DFT results

formula, symmetry, system, theory, remark, result, measured
Al2PSb, Pmc2_1, -, DFT-PBEsol, -, computed band gap 0.75 eV, -
InAl3N4, R3m, -, DFT-r2SCAN, -, volume 11.6 Å³ per atom, -
Pb2ZnReO6, I4/m, -, MS-PBEl, -, net magnetic moment 0.10 μB per atom, -
Ca2MnNi4As3, P-4m2, "neutral H interstitial (H(i)), 30-atom supercell", DFT-r2SCAN, not the ground state, density of states within about 0.4 eV of the Fermi level 0.582 states/eV per atom; spin polarisation near the Fermi level 4.82 %; net spin moment of the cell 11.84 μB; largest spin moment on one atom 3.879 μB, -
Al2B2P3Sb, R3m, "(11-20) surface, 7.3 Å film", DFT-HSE06, -, computed band gap 1.23 eV, -
SnC7, P-43m, -, DFT-r2SCAN, -, formation energy 1.35 eV per atom, -
Fe4Pt5, I4/mmm, "(110) surface, 17.0 Å film", DFT-PBEsol, -, density of states within about 0.2 eV of the Fermi level 1.045 states/eV per atom; spin polarisation near the Fermi level -54.39 %; largest spin moment on one atom 3.170 μB, -
Pt2SSe2Te, Pm, "neutral Se interstitial, 24-atom cell", DFT-r2SCAN, -, density of states within about 0.4 eV of the Fermi level 0.241 states/eV per atom, -
iron tetranitride (FeN4), P-1, "As atom occupying a N lattice site (As(N)) (3-fold site), on 1 of 28 sublattice sites", HISS, -, net spin moment of the cell 0.000 μB; largest spin moment on one atom 0.261 μB, -
LiBS2, I-42d, -, r²SCAN+D3(BJ), doubtful: it includes the strain energy of another functional's geometry, formation energy -1.00 eV per atom, -
Na2Li2ZrS4, C2/m, -, DFT-PBEsol, doubtful, mean electron effective mass 0.63 electron masses, -
IrSbS, Pca21, "(010) surface, 12.0 Å film", DFT-HSE06, -, electron affinity 4.41 eV, -
magnesium nitride (Mg3N2), P6_3/mmc, "(10-10) slab, 12.0 Å thick film", HSE12, -, computed smallest direct gap 1.574 eV, bulk Mg3N2 (Ia-3): band gap = 2.8 eV
RhPt4, I4/m, "(110) surface, 13.1 Å film", DFT (LDA), -, density of states within about 0.2 eV of the Fermi level 1.852 states/eV per atom, -
KNaPdS2 (010) surface, Cmc2_1, 11.0 Å thick film, DFT-HSE06, -, computed smallest direct gap 1.735 eV, -
K2SrNiN6O12, Fm-3, "neutral Sr on the K site (Sr(K)), pure-element reservoirs, 44-atom supercell", DFT-r2SCAN, doubtful, formation energy -1.31 eV, -
Zr8Au (100) surface, I4/mmm, 9.5 Å thick film, mBEEF, doubtful: it includes the strain energy of another functional's geometry, surface energy 1.69 J/m², -
RuGaF6, R-3, "neutral missing Ru atom (V(Ru)), pure-element reservoirs, 32-atom supercell", DFT-PBEsol, -, formation energy 1.94 eV, -
MnFe4PtNi2 (010) surface, Cm, 6.8 Å thick film, DFT (LDA), -, density of states within about 0.2 eV of the Fermi level 1.031 states/eV per atom; spin polarisation near the Fermi level -46.21 %; largest spin moment on one atom 4.113 μB, -
hexagonal tungsten disilicide, P6_222, "Cu atom occupying a Si lattice site (Cu(Si)), on 1 of 18 sublattice sites", WC, doubtful: it includes the strain energy of another functional's geometry, substitution energy 0.03 eV, -
Au6Ag5Sn, C2/m, -, DFT-HSE06, -, density of states within about 0.4 eV of the Fermi level 0.239 states/eV per atom, -
ScAgAs2, P4/nmm, -, DFT-PBEsol, without LO-TO splitting, highest zone-center phonon frequency 222 cm⁻¹, -
K3Ag3Sb2, R-3m, -, vdW-DF3-opt2, doubtful, hole mass (harmonic mean over directions) 0.550 m_e, -
ZnGa3Al12, P4/mmm, "Ge atom occupying an Al lattice site (Ge(Al)) (site 3 of 5), on 1 of 24 sublattice sites", DFT-HSE06, -, density of states within about 0.4 eV of the Fermi level 0.319 states/eV per atom, -
Ga3N2As, P6_3mc, "neutral missing Ga atom (V(Ga)) (next to 3 N), 48-atom supercell", LAK, doubtful, net spin moment of the cell 0.213 μB; largest spin moment on one atom 0.156 μB, -
Pb4SnSTe4, Cm, -, PET-OMAD-S (machine-learned potential), without LO-TO splitting, highest zone-center phonon frequency 183 cm⁻¹, -
Cr4InGeC2, P-6m2, -, DFT (LDA), -, density of states within about 0.4 eV of the Fermi level 1.008 states/eV per atom, -
Li4UO5 (110) surface, I4/m, 18.9 Å thick film, sX-LDA, -, computed band gap 3.72 eV, -
Hf3ZrN2, P-3m1, "neutral native N interstitial (N(i)), pure-element reservoirs, 36-atom supercell", DFT-r2SCAN, doubtful, formation energy -3.61 eV, -
HfNiBi, Pmma, -, rVV10, -, volume 22.7 Å³ per atom, -
LaTa2Ru3, P4/mmm, -, DFT-r2SCAN, -, lattice constant a 3.154 Å; lattice constant c 10.81 Å; density 12.42 g/cm³; mean distance to the nearest neighbour 2.733 Å; shortest distance between two atoms 2.615 Å, -
ScCrS3, R-3, "neutral Sc-on-Cr antisite, 30-atom cell", DFT (LDA), -, computed widest gap near the Fermi level 0.572 eV; computed gap between filled and empty levels 0.572 eV, -